Computed values

PBEsol run on MoO₉W₂ [Cmmm], -1.2% [010] uniaxial strain finished: volume = 15 Å³/atom
TPSS run on AgAu2 [Cmmm] finished: density of states within about 0.4 eV of the Fermi level = 0.267 states/eV per atom
PBEsol run on O₆SbSr₂Ta [P4/mmm] finished: calculated band gap = 0.0 eV
PBE run on AlCu₂Ru₂ [I4/mmm] finished: density = 9.041 g/cm³, mean distance to the nearest neighbour = 2.537 Å, lattice constant a = 2.995 Å, lattice constant c = 14.59 Å, mean distance from the Ru site to its 8 nearest neighbours = 2.592 Å
GW (G0W0 from PBEsol) run on PtS₄Zr [P2/m], biaxial ε∥ = -3%, (100) plane finished: calculated smallest direct gap = 1.320 eV
vdW-DF-C09 run on HfZrNi6 [P-6m2] finished: density of states within about 0.2 eV of the Fermi level = 0.246 states/eV per atom
PET-OMat-S (machine-learned potential) run on HfMg₄N₈Si₂Sn [P1] finished: lowest optical phonon at the zone centre (negative if imaginary) = 118.2 cm⁻¹
PBEsol run on CoO₂Pt delafossite, uniaxial strain ∥ [0001]: +3%, transverse dimensions constant finished: mean distance to the nearest neighbour = 1.939 Å, shortest distance from Pt to its first shell of neighbours = 2.041 Å, longest distance from Pt to its first shell of neighbours = 2.041 Å
GLLB-SC run on LiNbO₃ [Cc], P = 12 GPa finished: calculated smallest direct gap = 6.240 eV [expt.: LiNbO3 (R3c) at ambient pressure: smallest direct gap 4.12 eV (optical absorption)]
LDA run on BInNSb [P3m1] finished: density of states within about 0.2 eV of the Fermi level = 0.125 states/eV per atom
LDA run on O₄SZn₂ [P2/c], biaxial ε∥ = +1.5%, (001) plane finished: volume = 13 Å³/atom
PBE run on BaS₂Zr [R3̄m] finished: density of states within about 0.2 eV of the Fermi level = 0.514 states/eV per atom, mean Fermi velocity = 3.905 10⁵ m/s